{"formula": "rhombohedral FeCo3Ni3", "sg": "R3m", "xc": "PBEsol", "a-axis lattice constant [Å]": 2.446, "c [Å]": 42.41, "density [g/cc]": 9.267, "mean NN distance [Å]": 2.446}
{"formula": "orthorhombic barium metaniobate (BaNb2O6)", "sg": "Pmma", "measured": "BaNb2O6 (orthorhombic): density = 5.44 g/cm³ (298 K)", "xc": "r²SCAN", "a-axis lattice constant [Å]": 10.51, "b [Å]": 3.923, "c [Å]": 6.160, "density [g/cc]": 5.483, "mean NN distance [Å]": 2.053, "smallest first-neighbour distance of barium [Å]": 2.796}
{"formula": "triclinic Sb6SeS5", "sg": "P1", "case": "at a pressure of 1 GPa", "xc": "r2SCAN+D3(BJ)", "a-axis lattice constant [Å]": 5.538, "b [Å]": 7.396, "c [Å]": 8.575, "density [g/cc]": 5.126, "mean NN distance [Å]": 2.534, "smallest first-neighbour distance of selenium [Å]": 2.653}
{"formula": "orthorhombic Sn5Ge2Si3", "sg": "Imm2", "xc": "r²SCAN", "a-axis lattice constant [Å]": 4.251, "b [Å]": 4.271, "c [Å]": 30.49, "density [g/cc]": 4.939, "mean NN distance [Å]": 2.580}
{"formula": "Zn3STe2", "sg": "C222", "case": "-0.75% biaxial strain in the (001) plane", "xc": "HSE06", "a-axis lattice constant [Å]": 4.212, "b [Å]": 6.970, "c [Å]": 9.423, "density [g/cc]": 5.804, "mean NN distance [Å]": 2.550, "smallest first-neighbour distance of sulfur [Å]": 2.456}
{"formula": "tetragonal CuFeBi", "sg": "P4/nmm", "xc": "PBEsol", "a-axis lattice constant [Å]": 3.926, "c [Å]": 6.536, "density [g/cc]": 10.82, "mean NN distance [Å]": 2.620, "smallest first-neighbour distance of copper [Å]": 2.524, "distance from Cu to its farthest first-shell neighbor [Å]": 2.913}
{"formula": "hexagonal Fe6BGe2", "sg": "P-62m", "xc": "PBEsol", "a-axis lattice constant [Å]": 6.226, "c [Å]": 2.944, "density [g/cc]": 8.253, "mean NN distance [Å]": 2.248}
{"formula": "rhombohedral Mg3Hg4STe6", "sg": "R3m", "xc": "r²SCAN", "a-axis lattice constant [Å]": 4.548, "c [Å]": 77.71, "density [g/cc]": 5.987, "mean NN distance [Å]": 2.761}
{"formula": "Mg6MnAs2", "sg": "P-62m", "case": "+0.75% uniaxial strain along [0001]", "xc": "PBEsol", "a-axis lattice constant [Å]": 7.147, "c [Å]": 4.015, "density [g/cc]": 3.278, "mean NN distance [Å]": 2.764, "smallest first-neighbour distance of arsenic [Å]": 2.703, "distance from As to its farthest first-shell neighbor [Å]": 2.961}
{"formula": "monoclinic Ca2N2I", "sg": "C2/c", "xc": "r²SCAN", "a-axis lattice constant [Å]": 14.94, "b [Å]": 4.108, "c [Å]": 6.687, "density [g/cc]": 3.880, "mean NN distance [Å]": 2.074, "cell angle beta (conventional cell) [°]": 101.3}
{"formula": "trigonal ZrSeTe", "sg": "P3m1", "case": "under biaxial strain of +2.4% in the (0001) plane", "xc": "r2SCAN+rVV10", "a-axis lattice constant [Å]": 3.972, "c [Å]": 19.29, "density [g/cc]": 5.629, "mean NN distance [Å]": 2.805, "smallest first-neighbour distance of tellurium [Å]": 2.903, "distance from Te to its farthest first-shell neighbor [Å]": 2.930}
{"formula": "monoclinic Zr2SnTiTe8", "sg": "C2/m", "xc": "r2SCAN+D3(BJ)", "a-axis lattice constant [Å]": 13.90, "b [Å]": 8.035, "c [Å]": 8.224, "density [g/cc]": 6.019, "mean NN distance [Å]": 2.844, "cell angle beta (conventional cell) [°]": 124.7}
{"formula": "triclinic Ta3NbSn2O12", "sg": "P1", "xc": "PBEsol", "a-axis lattice constant [Å]": 4.861, "b [Å]": 5.551, "c [Å]": 8.937, "density [g/cc]": 7.623, "mean NN distance [Å]": 1.930}
{"formula": "HfWO4", "sg": "P4/nmm", "case": "-1% biaxial strain in the (001) plane", "xc": "r²SCAN", "a-axis lattice constant [Å]": 3.513, "c [Å]": 9.853, "density [g/cc]": 11.65, "mean NN distance [Å]": 2.138, "smallest first-neighbour distance of oxygen [Å]": 2.125, "distance from O to its farthest first-shell neighbor [Å]": 2.531}
{"formula": "double perovskite Cs2NaTbCl6", "measured": "a = 10.764 Å (powder X-ray diffraction)", "xc": "PBEsol", "a-axis lattice constant [Å]": 10.68, "density [g/cc]": 3.604, "mean NN distance [Å]": 2.859}
{"formula": "TiPt2S2Se4", "sg": "P-3m1", "case": "+1% biaxial strain in the (0001) plane", "xc": "r2SCAN+D3(BJ)", "a-axis lattice constant [Å]": 3.666, "c [Å]": 16.19, "density [g/cc]": 7.208, "mean NN distance [Å]": 2.493, "smallest first-neighbour distance of platinum [Å]": 2.495, "distance from Pt to its farthest first-shell neighbor [Å]": 2.503}
{"formula": "monoclinic GaAl2BN4", "sg": "P2/m", "xc": "HSE06", "a-axis lattice constant [Å]": 5.154, "b [Å]": 2.692, "c [Å]": 5.178, "density [g/cc]": 4.872, "mean NN distance [Å]": 1.868, "cell angle beta (conventional cell) [°]": 115.3}
{"formula": "trigonal Mo3Se4Te2", "sg": "P3m1", "xc": "HSE06+D3", "a-axis lattice constant [Å]": 3.334, "c [Å]": 20.82, "density [g/cc]": 7.116, "mean NN distance [Å]": 2.572, "smallest first-neighbour distance of tellurium [Å]": 2.672, "distance from Te to its farthest first-shell neighbor [Å]": 2.672}
{"formula": "Ti4SnSiC2", "sg": "P-6m2", "case": "-0.5% uniaxial strain along [11-20]", "xc": "r²SCAN", "a-axis lattice constant [Å]": 3.110, "c [Å]": 13.25, "density [g/cc]": 5.437, "mean NN distance [Å]": 2.294, "smallest first-neighbour distance of tin [Å]": 2.947, "distance from Sn to its farthest first-shell neighbor [Å]": 3.110}
{"formula": "orthorhombic dirubidium manganese tetrafluoride (Rb2MnF4)", "sg": "Fmmm", "measured": "Rb2MnF4 (K2NiF4 type, I4/mmm): density = 3.95 g/cm³ (293 K, pycnometry)", "xc": "PBEsol", "a-axis lattice constant [Å]": 5.982, "b [Å]": 5.984, "c [Å]": 13.74, "density [g/cc]": 4.078, "mean NN distance [Å]": 2.295}
{"formula": "triclinic Si3Ge5O16", "sg": "P1", "case": "at a pressure of 3 GPa", "xc": "r²SCAN", "a-axis lattice constant [Å]": 7.162, "b [Å]": 7.223, "c [Å]": 7.318, "density [g/cc]": 4.015, "mean NN distance [Å]": 1.656, "smallest first-neighbour distance of silicon [Å]": 1.599}
{"formula": "Sn4N5", "sg": "C2/m", "xc": "PBEsol", "a-axis lattice constant [Å]": 10.93, "b [Å]": 3.257, "c [Å]": 8.250, "density [g/cc]": 7.356, "mean NN distance [Å]": 2.187, "cell angle beta (conventional cell) [°]": 123.1}
{"formula": "monoclinic Co2Ge3", "sg": "C2/c", "xc": "r²SCAN", "a-axis lattice constant [Å]": 10.64, "b [Å]": 5.025, "c [Å]": 6.583, "density [g/cc]": 7.625, "mean NN distance [Å]": 2.290, "cell angle beta (conventional cell) [°]": 123.8}
{"formula": "tetragonal HgMg4S5", "sg": "I-4", "xc": "r²SCAN", "a-axis lattice constant [Å]": 9.016, "c [Å]": 5.709, "density [g/cc]": 3.279, "mean NN distance [Å]": 2.456}
{"formula": "tetragonal W3MoO12", "sg": "I4mm", "xc": "r²SCAN", "a-axis lattice constant [Å]": 7.511, "c [Å]": 7.963, "density [g/cc]": 6.206}
{"formula": "monoclinic BaNa2GeSSe3", "sg": "Cm", "case": "under biaxial strain of +1% in the (001) plane", "xc": "HSE06", "a-axis lattice constant [Å]": 8.150, "b [Å]": 10.90, "c [Å]": 6.424, "density [g/cc]": 3.921, "mean NN distance [Å]": 2.538, "smallest first-neighbour distance of selenium [Å]": 2.356}
{"formula": "trigonal Ge8SiC7", "sg": "P3m1", "case": "at a pressure of 2 GPa", "xc": "r2SCAN+rVV10", "a-axis lattice constant [Å]": 2.903, "c [Å]": 28.98, "density [g/cc]": 5.442, "mean NN distance [Å]": 1.886, "smallest first-neighbour distance of silicon [Å]": 1.829, "distance from Si to its farthest first-shell neighbor [Å]": 1.829}
{"formula": "Hf2TiVO8", "sg": "Pmm2", "case": "-1.6% uniaxial strain along [010]", "xc": "r²SCAN", "a-axis lattice constant [Å]": 3.838, "b [Å]": 3.842, "c [Å]": 10.11, "density [g/cc]": 6.505, "mean NN distance [Å]": 1.967, "smallest first-neighbour distance of vanadium [Å]": 1.898}
{"formula": "CsCo2Se2", "sg": "I4/mmm", "measured": "a = 3.914, c = 14.85 Å (single crystal, 10 K, single-crystal neutron diffraction on a triple-axis spectrometer)", "xc": "PBEsol", "a-axis lattice constant [Å]": 3.839, "c [Å]": 14.23, "density [g/cc]": 6.471, "mean NN distance [Å]": 2.557}
{"formula": "TaNb2Cr2N5", "sg": "Imm2", "xc": "PBEsol", "a-axis lattice constant [Å]": 3.033, "b [Å]": 4.247, "c [Å]": 15.18, "density [g/cc]": 9.185, "mean NN distance [Å]": 2.108}
{"formula": "hexagonal Sc3Sb2Te", "sg": "P63/mmc", "case": "+1% [1-100] uniaxial strain", "xc": "r²SCAN", "a-axis lattice constant [Å]": 4.203, "c [Å]": 20.32, "density [g/cc]": 5.440, "mean NN distance [Å]": 2.917, "smallest first-neighbour distance of tellurium [Å]": 3.030, "distance from Te to its farthest first-shell neighbor [Å]": 3.042}
{"formula": "tetragonal AgIn3As2S2", "sg": "P-4m2", "xc": "PBEsol", "a-axis lattice constant [Å]": 4.204, "c [Å]": 11.73, "density [g/cc]": 5.336, "mean NN distance [Å]": 2.552}